formula; space group; case; theory; remark; result; measured
Ga2Se2Te; I4_1md; -1% uniaxial strain along [001]; HSE06; -; theoretical band gap 2.65 eV; -
wurtzite BeO; P6_3mc; +1% uniaxial strain along [1-100]; HISS; -; theoretical smallest direct gap 10.76 eV; unstrained BeO (wurtzite, P63mc): band gap 10.6 eV
Rh9TaZr2; P-3m1; -; PBEsol; -; volume 14.7 Å³/atom; -
GaNiPt2; P4/mmm; +2.25% shear strain between [001] and [100]; MACE-MPA-0 (machine-learned potential); -; "energy relative to the unstrained cell 1.941 meV/atom; shear stress 1.970 GPa"; -
Re5V3; P4/mmm; -; BLYP; -; volume 14.8 Å³/atom; -
LiAuTe; P63mc; -; PBEsol+D3(BJ); -; lowest optical phonon at the zone centre (negative if imaginary) 29.92 cm⁻¹; -
In2Al2PSb3; P3m1; on the lattice of In2Ga2PSb3; PET-MAD-S 1.6 (machine-learned potential); -; lowest optical phonon at the zone centre (negative if imaginary) 31.34 cm⁻¹; -
IrZr2; I4/mcm; -; HSE06; without LO-TO splitting; top optical phonon 206 cm-1; -